Pb3Hg2S4Te (space group #44) | WC (remark: doubtful: it includes the strain energy of another functional's geometry) | formation energy: -0.3 eV per atom
Ta-Pd-Au compound Ta3PdAu2 (space group #123) | rVV10 (remark: doubtful: it includes the strain energy of another functional's geometry) | formation energy: -0.1 eV per atom
BaV2SnO6 (barium vanadium tin oxide) (space group #123) | WC (remark: doubtful: it includes the strain energy of another functional's geometry) | formation energy: -2.6 eV per atom
C18H10Cl2O2S2 (space group #2) | r²SCAN+D3(BJ)-ATM | formation energy: -0.2 eV per atom
Sc2O3 (scandium oxide) (space group #12) | AM05 (remark: doubtful: it includes the strain energy of another functional's geometry) | formation energy: -3.5 eV per atom; vs expt.: Sc2O3 (cubic, Ia-3): formation enthalpy = -1909 kJ/mol
Na2LaInSe4 (sodium lanthanum indium selenide) (space group #10) | DFT (PBEsol) | formation energy: -1.2 eV per atom
Nb-W compound Nb5W (space group #65) | PET-OMat-S (machine-learned potential) | formation energy: 0.0 eV per atom
RbLiSnF6 (rubidium lithium tin fluoride) (space group #149) | PET-MAD-S 1.6 (machine-learned potential) | formation energy: -3.0 eV per atom
SiSb4Se7 (space group #164) | r²SCAN+rVV10 | formation energy: -0.2 eV per atom
La2MnPt3As4 (lanthanum manganese platinum arsenide) (space group #115), magnetic ordering: ferromagnetic | DFT-LDA (remark: doubtful: it includes the strain energy of another functional's geometry) | formation energy: -0.8 eV per atom
In2Ge3S3Te3 (space group #160) | r²SCAN+SOC (remark: doubtful: it includes the strain energy of another functional's geometry) | formation energy: -0.2 eV per atom
β-HgS (space group F-43m) | DFT-LDA | formation energy: -0.5 eV per atom; vs expt.: formation enthalpy = -53.6 kJ/mol (black, cubic)
Mg2VO3 (magnesium vanadium oxide) (space group #164) | DFT (PBEsol) | formation energy: -2.4 eV per atom
BaMnOsO6 (barium manganese osmium oxide) (space group #149) | DFT (PBEsol) (remark: doubtful) | formation energy: -1.8 eV per atom
TiCuB (titanium copper boride) (space group #160) | r2SCAN meta-GGA | formation energy: -0.4 eV per atom
Hf2ZrTaW4Si4 (space group #38) | DFT (PBEsol) | formation energy: -0.5 eV per atom
β-PdCu | HSE06 hybrid DFT (remark: doubtful: it includes the strain energy of another functional's geometry) | formation energy: -0.2 eV per atom; vs expt.: formation enthalpy = -25.3 kJ/mol
ZnSbSe2I (space group #12) | DFT (PBEsol) | formation energy: -0.4 eV per atom
Ni3O (nickel oxide) (space group #182) | DFT-LDA (remark: doubtful) | formation energy: -0.2 eV per atom
Al5SiS4 (space group #87) | HSE06 hybrid DFT (remark: doubtful: this method may have relaxed the cell to another structure than the given one) | formation energy: -0.5 eV per atom
Co-Cu compound Co5Cu (space group #187) | PET-OMat-S (machine-learned potential) | formation energy: 0.0 eV per atom
NbMo3Se7Te (space group #156) | r2SCAN meta-GGA (remark: doubtful: it includes the strain energy of another functional's geometry) | formation energy: -0.7 eV per atom
C4H3N3 (space group #7) | r²SCAN+D3(BJ) | formation energy: 0.0 eV per atom
C6H8FNSe2 (space group P41) | rVV10 | formation energy: -0.1 eV per atom
Ce2LiCuO2S2 (space group P21/m) | DFT (PBEsol) | formation energy: -2.2 eV per atom
Ca6SnSiO2 (space group #123) | r2SCAN meta-GGA | formation energy: -1.7 eV per atom
Mg-Pt-Ga compound MgPtGa (space group #194) | SCAN+rVV10 | formation energy: -0.9 eV per atom
Gd2HgPtAl8Ge4 (space group #12) | SevenNet-l3i5 (machine-learned potential) | formation energy: -0.5 eV per atom
CaZnSSe (space group #186) | HSE06 hybrid DFT | formation energy: -1.4 eV per atom
In2Al3P4Sb (space group Cm) | PET-MAD-S 1.6 (machine-learned potential) | formation energy: -0.5 eV per atom
ZrHf2S (zirconium hafnium sulfide) (space group #63) | DFT (PBEsol) | formation energy: -0.9 eV per atom
Cs3NaS2 (cesium sodium sulfide) (space group #115) | DFT (PBEsol) | formation energy: -1.0 eV per atom